Simulation summary

We ran AM05 on Mo4GaGeC2 in P-6m2, No. 187 and found that its theoretical bandgap energy is 0.00 eV.
We ran DD-PBE0 on Be4CdSe5 (beryllium cadmium selenide) in P3m1, No. 156 and found that its theoretical bandgap energy is 1.89 eV.
We ran OFR2 on BaCa2NP in P4/mmm, No. 123 (at 6 GPa) and found that its theoretical bandgap energy is 0.00 eV.
When Sc5InN6 (scandium indium nitride) in P4/mmm, No. 123 (-1% biaxial strain in the (001) plane) is calculated with HSEsol, the theoretical bandgap energy is 1.07 eV.
We ran GGA-PBEsol on MnCoNi2Al4 intermetallic in P4/mmm, No. 123 and found that its theoretical bandgap energy is 0.00 eV.
We ran HSE on Ba2YBiO2Te3 in Cm, No. 8 (on the lattice of Ba2ScBiO2Te3) and found that its theoretical bandgap energy is 2.59 eV.
When SrBi2O6 (strontium bismuth oxide) in P-31m, No. 162 (+3% uniaxial strain along [11-20]) is calculated with evGW0@PBEsol, the theoretical bandgap energy is 2.68 eV. Experimentally, unstrained SrBi2O6 (P-31m) has an optical gap of 1.93 eV (diffuse reflectance).
When magnesium scandium selenide in P-42m, No. 111 is calculated with HSE, the theoretical bandgap energy is 3.18 eV. Measurements on MgSc2Se4 (Fd-3m) find a band gap of 2.3 eV (powder, optical absorption).
When Cd2Ge3O8 in C2/m, No. 12 (+2.4% uniaxial strain along [100], other dimensions held) is calculated with GGA-PBEsol, the theoretical bandgap energy is 1.50 eV.
We ran HSE12s on antiperovskite Ca3SnO in Pm-3m, No. 221 (+1.5% uniaxial strain along [111]) and found that its theoretical bandgap energy is 0.41 eV.
When ordered Sn0.6Si0.4 in R-3m, No. 166 (-2% biaxial strain in the (0001) plane) is calculated with SCAN, the theoretical bandgap energy is 0.00 eV.
We ran MS-PBEl on Ti6AlPb intermetallic in P-6m2, No. 187 and found that its theoretical bandgap energy is 0.00 eV.
We ran HSE on chalcopyrite copper aluminum telluride (-1.6% uniaxial strain along [100]) and found that its theoretical bandgap energy is 2.24 eV. Experimentally, unstrained CuAlTe2 (chalcopyrite, I-42d) has a band gap of 2.06 eV (300 K).
When Ta2Ni5Pd5 intermetallic in Pmmm, No. 47 is calculated with WC, the theoretical bandgap energy is 0.00 eV.
We ran HSE on Ta2TiO6 (tantalum titanium oxide) in C2/m, No. 12 (C2/m order with 67% unlike pairs) and found that its theoretical bandgap energy is 0.00 eV.
We ran rev-vdW-DF2 on ordered AsGaS1.5Te1.5 in R3m, No. 160 (+0.5% biaxial strain in the (0001) plane) and found that its theoretical bandgap energy is 0.00 eV.
When ZrW2SeS5 in Cm, No. 8 (on the lattice of ZrHf2SeS5) is calculated with HSE12, the theoretical bandgap energy is 0.00 eV.
We ran SCAN0 on MgCd2Zn3S6 (magnesium cadmium zinc sulfide) in P3m1, No. 156 (+2% biaxial strain in the (11-20) plane) and found that its theoretical bandgap energy is 3.26 eV.
We ran GGA-PBEsol on Ga3SbAs4 in P3m1, No. 156 (on the lattice of Ga3AlAs4) and found that its theoretical bandgap energy is 0.00 eV.
When TaPtNi2Al4 intermetallic in R3m, No. 160 is calculated with GGA-PBEsol, the theoretical bandgap energy is 0.00 eV.
We ran vdW-DF2 on C8H2I4O4 in C2/m, No. 12 and found that its theoretical bandgap energy is 2.29 eV.
When UCo4Ga intermetallic in F-43m, No. 216 is calculated with HSE, the theoretical bandgap energy is 0.00 eV.
When pyrite-type zinc dioxide is calculated with HSE, the theoretical bandgap energy is 4.39 eV. In the lab, ZnO2 (Pa-3) shows a band gap of 4.6 eV (nanostructure, optical absorption).
We ran GW (G0W0@r2SCAN) on CH3F in P21/c, No. 14 (at 2 GPa) (remark: doubtful: the cells may differ in a second way, such as a distortion that only some of them made, so their differences needn't come from the stated change) and found that its theoretical bandgap energy is 11.40 eV.
When Sr2Ta2O7 in Cmc21 (+2% biaxial strain in the (001) plane) is calculated with M06-SX, the theoretical bandgap energy is 4.88 eV. In experiments on unstrained Sr2Ta2O7 (Cmcm), the band gap is 4.6 eV (powder).
When MnCo2Sn intermetallic in Fm-3m, No. 225 (+1% uniaxial strain along [110]) is calculated with HSE, the theoretical bandgap energy is 0.00 eV.
We ran LC-ωPBE on Mg2GeSe4 in Fd-3m, No. 227 and found that its theoretical bandgap energy is 5.05 eV. When Mg2GeSe4 (orthorhombic, Pnma) is measured, the band gap is 2.02 eV (single crystal).
We ran HSE on MnFe2MgN in P4/mmm (+2% biaxial strain in the (001) plane) and found that its theoretical bandgap energy is 0.00 eV.
When Mg4ZnSeTe4 in I-4m2 (on the lattice of Cd4ZnSeTe4) is calculated with r2SCANh, the theoretical bandgap energy is 2.85 eV.
We ran HSE06+D3 on Mg2Al2Se5 in P-3m1 (at 3 GPa) and found that its theoretical bandgap energy is 2.35 eV.
We ran GGA-PBEsol on Rb2AgTlF6 (rubidium silver thallium fluoride) in C2/m, No. 12 (+1% uniaxial strain along [100]) and found that its theoretical bandgap energy is 0.42 eV.
When Ta5WCo4 intermetallic in P4/mmm, No. 123 is calculated with HSE, the theoretical bandgap energy is 0.00 eV.